Simulation summary

Li4Be2P2S (space group P-3m1) | HSE06+D3 | mean atomic volume: 12.9 Å3/atom
Li2CaSnS4 (space group I-42m) | r²SCAN+rVV10 | mean atomic volume: 21.0 Å3/atom
BO (space group I-42d) | r2SCAN | mean atomic volume: 14.5 Å3/atom
GaMoO3 (space group R3m) | r²SCAN+U | mean atomic volume: 11.2 Å3/atom
Nb2VGe2 (space group P4/mbm) | PBEsol | mean atomic volume: 15.6 Å3/atom
CsK2Fe8Te8 (space group Immm) | r2SCAN | mean atomic volume: 28.9 Å3/atom
Li2BeNb4O8 (space group R-3m) | r2SCAN | mean atomic volume: 9.9 Å3/atom
Ra2Pt2Cu (space group Immm) | PBEsol | mean atomic volume: 25.4 Å3/atom
MgZnSi (space group Cmmm) | r2SCAN | mean atomic volume: 21.7 Å3/atom
Tl2Si2O5 (space group Pbcn) | r2SCAN | mean atomic volume: 16.8 Å3/atom
InS (space group R-3m) | r2SCAN | mean atomic volume: 23.8 Å3/atom; vs observed: InS (Pnnm): volume = 23.29 Å³/atom (diffraction)
MgZr3N4 (space group Pm-3m) | PBEsol | mean atomic volume: 11.5 Å3/atom